DFT results

formula; symmetry; system; theory; remark; result; measured
rhombohedral Sn₃Te₄; R3̄m, rhombohedral; (0001) biaxial strain, ε = -0.75%; rVV10; -; volume 33.9 Å³/atom; -
cubic Rb₂MnFeC₆N₆; Fm3̄m, cubic; -; vdW-DF-cx; doubtful: it includes the strain energy of another functional's geometry; formation energy -0.15 eV/atom; -
trigonal Ta₂MoO₆; P3̄1m, trigonal; -; GGA-PBEsol; doubtful; volume 11.4 Å³/atom; -
tetragonal YInOTe₂; P4/nmm, tetragonal; -; LAK; doubtful: it includes the strain energy of another functional's geometry; formation energy -1.73 eV/atom; -
triclinic C₁₀H₁₂P₂O₄; P1̄, triclinic; under 0.5 GPa; rVV10; -; volume 10.1 Å³/atom; -
β-oxygen (O); -; +2% biaxial (0001) strain at constant perpendicular cell length; HSE06+D3; -; "largest spin moment on one atom 0.831 μB; energy relative to the unstrained cell -1.241 meV/atom; mean in-plane stress, positive in tension 0.153 GPa"; -
SrBiO3; P21/c; +1.5% biaxial strain in the (010) plane; r2SCAN meta-GGA; -; "lattice constant a 6.047 Å; lattice constant b 6.060 Å; lattice constant c 10.54 Å; density 7.232 g/cm³; mean distance to the nearest neighbour 2.235 Å; shortest distance from Bi to its first shell of neighbours 2.133 Å"; SrBiO3 (P21/c): a = 5.948 Å (diffraction refinement in P21/n, on the paper's own axes)
orthorhombic InAl₂Sb₃; Imm2, orthorhombic; +1.5% shear deformation between [010] and [100]; DFT-LDA; without LO-TO splitting; highest zone-center phonon frequency 316 cm-1; -
monoclinic Co₂Pd₃Ni₃; Pm, monoclinic; -; r2SCAN meta-GGA; -; volume 12.4 Å³/atom; -
orthorhombic Sr₃MnFeO₇; Cmmm, orthorhombic; -; PBEsol+DMFT; -; "largest lasting moment of a d shell in the paramagnet 3.658 μB; largest instantaneous moment of a d shell 3.826 μB"; -
cubic Sc₂GeS₄; Fd3̄m, cubic; in the Sc₂GeSe₄ lattice; r2SCAN meta-GGA; -; "mean distance to the nearest neighbour 2.690 Å; mean distance from the S site to its 4 nearest neighbours 2.692 Å"; -
monoclinic ScTaCoSi₂; C2/m, monoclinic; in the ScZrCoSi₂ lattice; r2SCAN meta-GGA; -; "mean distance to the nearest neighbour 2.456 Å; mean distance from the Ta site to its 15 nearest neighbours 3.100 Å"; -
cubic YPtAu₄; F4̄3m, cubic; -; GGA-PBEsol; -; formation energy -0.42 eV/atom; -
rhombohedral Y₂IrPd₃; R3̄m, rhombohedral; -; GGA-PBEsol; -; volume 17.9 Å³/atom; -
TaIr3Al2; P4/mmm; at 10 GPa; r2SCAN meta-GGA; -; density of states within about 0.2 eV of the Fermi level 0.245 states/eV per atom; -
triclinic C₇H₅Cl₂NO₂; P1̄, triclinic; -; rVV10; -; bulk modulus 14 GPa; -
cubic Zn₆NAsBi₂; Fm3̄m, cubic; -; HSE06 hybrid DFT; doubtful: it includes the strain energy of another functional's geometry; formation energy 0.24 eV/atom; -
layered LiNiO₂; -; under 2 GPa; MACE-MPA-0 (machine-learned potential); -; volume 8.5 Å³/atom; -
orthorhombic Hg₅Se₃Te₂; Imm2, orthorhombic; -; SevenNet-l3i5 (machine-learned potential); -; volume 33.2 Å³/atom; -
YPdGa; P-62m; -; PET-MAD-S 1.6 (machine-learned potential); -; "shear modulus (Hill average) 32.03 GPa; Young's modulus (Hill average) 86.03 GPa; elastic constant C11 128.5 GPa; elastic constant C12 61.41 GPa; elastic constant C13 83.48 GPa; elastic constant C33 109.1 GPa"; -
trigonal MgAl₂SnO₆; P3̄m1, trigonal; -; PBE0; -; calculated band gap 2.46 eV; -
trigonal ZrW₂Se₈; P3̄m1, trigonal; -; GFN1-xTB (tight binding); -; lowest optical phonon at the zone centre (negative if imaginary) 32.83 cm⁻¹; -
hexagonal Zr₆VSb₂; P6̄2m, hexagonal; -; GGA-PBEsol; -; "elastic constant C33 149.9 GPa; elastic constant C44 75.07 GPa; Poisson's ratio (Hill average) 0.307; longitudinal speed of sound in a polycrystal 5.004 km/s; transverse speed of sound in a polycrystal 2.639 km/s; elastic Debye temperature 318.0 K"; -
tetragonal SrRuAs; P4/nmm, tetragonal; -; optB88-vdW+U; -; calculated band gap 0.00 eV; -